Ga5Sb3Se3 in Pmm2 by DFT (PBEsol) => average volume per atom 28 Å^3/atom
Sr6NiPt in P312, trigonal by vdW-DF3-opt1 => average volume per atom 39 Å^3/atom
La2InGe in Amm2, orthorhombic by DFT (r2SCAN) => average volume per atom 30 Å^3/atom
Ba4MnNi3As4N2 in P1, triclinic by MACE-MPA-0 (machine-learned potential) => average volume per atom 22 Å^3/atom
ordered Sn0.75Ge0.25Se in P4/mmm, tetragonal by PET-OMAD-S (machine-learned potential) => average volume per atom 25 Å^3/atom
ordered KI0.75Cl0.25 in Pm-3m, cubic by DFT (PBEsol) => average volume per atom 41 Å^3/atom
Al3PAs2 in C2/m by GFN1-xTB (tight binding) => average volume per atom 17 Å^3/atom
ZrGa2 in Cmmm, orthorhombic by DFT (r2SCAN) => average volume per atom 18 Å^3/atom; vs observed: volume = 17.69 Å³/atom (diffraction)
Al2O3 in C2/c, monoclinic by rigid-ion Morse (force field) => average volume per atom 11 Å^3/atom; vs observed: Al2O3 (R-3c): volume = 8.50 Å³/atom (diffraction)
PtCu2Ni4 in P-1, triclinic by EAM (force field) => average volume per atom 11 Å^3/atom
Ba4Mg3 in I4/mmm, tetragonal by DFT (PBEsol) => average volume per atom 43 Å^3/atom
ordered Sb2Te0.5Se2.5 in Cm, monoclinic by r2SCAN+D3(BJ) => average volume per atom 28 Å^3/atom
Ca2BiSbO7 in Imma, orthorhombic by DFT (r2SCAN) => average volume per atom 14 Å^3/atom
ordered AlAs0.4Sb0.6 in Cm, monoclinic by hybrid DFT (HSE06) => average volume per atom 27 Å^3/atom
ordered ZrNbFe2As0.5P1.5 in Pm, monoclinic by PET-OMat-S (machine-learned potential) => average volume per atom 14 Å^3/atom
Cd2Ta2O7 in C2/m, monoclinic by DFT (PBEsol) => average volume per atom 15 Å^3/atom; vs observed: Cd2Ta2O7 (Fd-3m): volume = 12.71 Å³/atom (diffraction)
Ge2Bi2Se5 in Cm, monoclinic by DFT (LDA) => average volume per atom 26 Å^3/atom
WRuNi2Si5 in C2 by SevenNet-l3i5 (machine-learned potential) (remark: doubtful: it relaxed to a cell whose proportions differ from the given one's by over 8%) => average volume per atom 14 Å^3/atom
NdCo2P2 in I4/mmm, tetragonal by SevenNet-0 (machine-learned potential) => average volume per atom 15 Å^3/atom
Ir3Cu4Al3 in P2/m, monoclinic by DFT (PBEsol) => average volume per atom 13 Å^3/atom
IrNiO4 in P2/c, monoclinic by DFT (r2SCAN) (remark: doubtful) => average volume per atom 10 Å^3/atom
Sc6Zn6SnSi2 in C2/m, monoclinic by DFT (PBEsol) => average volume per atom 17 Å^3/atom
Rb3Tl2AgO2S in P-4m2, tetragonal by DFT (r2SCAN) => average volume per atom 30 Å^3/atom
Hf3ZrCN2 in R3m, rhombohedral by DFT (r2SCAN) => average volume per atom 14 Å^3/atom